First-principles data

Q: What does HISS give for tetragonal Sn2CSi5 in No. 111?
A: The elastic Debye temperature θ_D is 486.0 K.

When unstrained Cs2LiInCl6 (R-3m) is measured, the volume is 28.02 Å³/atom (diffraction).
Q: What does GGA-PBEsol give for Cs2LiInCl6 in P-3m1 (+0.75% uniaxial strain along [1-100])?
A: The volume is 28.2 Å^3/atom.

Q: What does LDA give for trigonal W4Se5Te3 in No. 156 (uniaxial [1-100] strain of +2%)?
A: The calculated E_g^dir is 0.435 eV.

Task: estimate the rVV10 result for trigonal Pd2Ga3 in No. 164.
Answer: volume 17.5 Å^3/atom

Q: What does GGA-PBEsol give for SrMg4S2O3 in Cm?
A: The bulk modulus B is 71 GPa.

Task: estimate the HISS result for orthorhombic TaTi3C2Si2 in No. 25.
Answer: volume 13.6 Å^3/atom

Measurements on Ni2In3 (P-3m1) find a volume of 17.65 Å³/atom (diffraction).
Q: What does r²SCAN give for Ni2In3 in P-3m1?
A: The volume is 17.6 Å^3/atom.

Q: What does r2SCAN+rVV10 give for GeSc2STe3 in R3m?
A: The E_form is -1.18 eV per atom.

Task: estimate the AM05 result for trigonal SrCuO6I in No. 149 (remark: doubtful).
Answer: second-order elastic constant C11 98.51 GPa, second-order elastic constant C12 165.0 GPa, second-order elastic constant C13 53.63 GPa, second-order elastic constant C33 106.2 GPa and second-order elastic constant C44 17.62 GPa

Task: estimate the MACE-MPA-0 (machine-learned potential) result for Na2SnTeO6 in R3 (-2% uniaxial strain along [0001]).
Answer: E_strained − E_unstrained 1.441 meV per atom and σ (uniaxial, tension positive) -1.720 GPa

Task: estimate the GGA-PBEsol result for Ti2CN4 in P-3m1.
Answer: effective mass of electrons 1.18 mₑ

Q: What does r²SCAN give for Ga4AlAsSb4 in R3m?
A: The min. optical phonon freq. at Γ (imag. as negative) is 36.05 cm-1.

Task: estimate the PET-OMAD-S+D3(BJ) (machine-learned potential) result for monoclinic Mo3S2SeTe3 in No. 8 (at 2 GPa).
Answer: min. optical phonon freq. at Γ (imag. as negative) 87.82 cm-1

Task: estimate the r²SCAN result for tetragonal Ti6Co4CuAg in No. 139.
Answer: E_form -0.24 eV per atom

Experiment gives MgAl2O4 (Fd-3m) a = 8.09 Å and a density of 3.55 g/cm³ (spinel, given as specific gravity).
Q: What does r²SCAN give for MgAl2O4 spinel in No. 227?
A: The length of lattice vector a is 8.084 Å, the calculated density is 3.577 g/cc, the mean NN distance is 1.921 Å, the shortest Al–neighbor distance in the first coordination shell is 1.918 Å and the maximum first-shell bond length around aluminum is 1.918 Å.

Task: estimate the GGA-PBEsol result for orthorhombic Ba4Pd4Te3Se in No. 44.
Answer: volume 27.2 Å^3/atom

Task: estimate the r²SCAN result for hexagonal ZnCu6Si in No. 187.
Answer: room-temperature resistivity 6.8 μΩ-cm

Task: estimate the GGA-PBEsol result for orthorhombic MgZn2S2Te in No. 44.
Answer: transverse sound velocity v_t of the polycrystalline aggregate 2.319 km s⁻¹ and elastic Debye temperature θ_D 271.7 K

Q: What does GGA-PBEsol give for monoclinic Mg2B3 in No. 12?
A: The volume is 13.2 Å^3/atom.

Q: What does GGA-PBEsol give for Y2ScAlN4 in Pmmm?
A: The volume is 12.4 Å^3/atom.

Q: What does GGA-PBEsol give for hexagonal Ca2SrCl6 in No. 189?
A: The volume is 22.9 Å^3/atom.

Q: What does GGA-PBEsol give for tetragonal RuPt2AuAl2 in No. 115 (in the unit cell of RuPt2CuAl2)?
A: The phonon-limited basal-plane resistivity at 300 K is 26.96 μΩ-cm, the phonon resistivity ρ_ph parallel to c at T = 300 K is 96.31 μΩ-cm, the electron-phonon interaction constant lambda is 0.299 and the electron mean free path at 300 K is 5.904 nm.

When BaSi2 (orthorhombic, Pnma) is measured, the highest zone-centre phonon is 486 cm⁻¹ (film, Raman microscopy).
Q: What does vdW-DF3-opt2 give for cubic BaSi2 in No. 212 (uniaxial [001] strain of +1.5%) (remark: without LO-TO splitting)?
A: The highest-frequency Γ mode without LO–TO splitting is 353 cm-1.

Q: What does GGA-PBEsol give for La2Pd2Si in Immm?
A: The bulk modulus B is 99 GPa.